Simulation summary

[revPBE] CsCl-type CaHg (Pm-3m): D(E) averaged from about 0.2 eV below to about 0.2 eV above EF = 0.557 states/eV per atom, mean Fermi velocity ⟨vF⟩ = 7.843 10⁵ m/s, unscreened plasma energy averaged over polarisation directions = 6.459 eV, bulk resistivity × MFP, directional mean = 10.68 10⁻¹⁶ Ω m²
[SevenNet-0 (machine-learned potential)] B1 NaBr, +3% uniaxial strain along [001], other dimensions held (remark: without LO-TO splitting): top zone-centre optical mode = 121 cm-1 [expt.: NaBr (Fm-3m): highest zone-centre phonon 135 cm⁻¹ (film, far-infrared transmission)]
[B3LYP] CuGaSSe (#9): calculated bandgap = 1.8 eV [expt.: CuGaSSe (I-42d): band gap 2.08 eV (experimental value quoted from Samanta)]
[GGA-PBEsol] ZrTa₂ (#139), +3% uniaxial strain along [001], other dimensions held (remark: without LO-TO splitting): top zone-centre optical mode = 159 cm-1
[GGA-PBEsol] wurtzite HgTe: volume per atom = 35 Å3/atom [expt.: HgTe (F-43m): volume 33.85 Å³/atom (diffraction)]
[GGA-PBEsol] PbO (P42/mmc): bulk elastic modulus = 63 GPa [expt.: PbO (phase not stated): bulk modulus 23.1 GPa]
[SevenNet-0 (machine-learned potential)] C15 ScFe₂: volume per atom = 14 Å3/atom [expt.: volume 14.53 Å³/atom (diffraction)]
[GGA-PBE] Ge₆SSe₃Te₂ (#6) (remark: doubtful: the gap is so narrow that the bands may be inverted): hole effective mass mh* harmonically averaged over directions = 0.060 mₑ
[r²SCAN] SnCd₂Se₂Te (#156), at 4.5 GPa: D(E) averaged from about 0.2 eV below to about 0.2 eV above EF = 0.127 states/eV per atom
[GGA-PBE] FeMn2CGa (P4/mmm): electron spin polarization in an energy window around EF = -16.84 %, largest atomic spin magnetic moment = 1.441 μ_B
[GGA-PBEsol] CdZnSeTe (#156) (remark: doubtful: it includes the strain energy of another functional's geometry): ΔHf = -0.5 eV per atom
[GGA-PBEsol] In₂GaAlAs₄ (#8): calculated minimum direct energy gap = 0.162 eV
[PBE+U] Cs3MnF6 (P-1): largest atomic spin magnetic moment = 3.830 μ_B
[r²SCAN] S (#221): D(E) averaged from about 0.2 eV below to about 0.2 eV above EF = 0.436 states/eV per atom, mean Fermi velocity ⟨vF⟩ = 15.38 10⁵ m/s
[PET-OMat-S (machine-learned potential)] FeCoMnNi (#47): volume per atom = 11 Å3/atom
[r²SCAN] Ti3Pb (P63/mmc), +3.6% biaxial strain in the (0001) plane: D(E) averaged from about 0.2 eV below to about 0.2 eV above EF = 1.212 states/eV per atom, strain energy per atom = 27.14 meV atom⁻¹, direction-averaged in-plane stress σip (positive for tension) = 6.221 GPa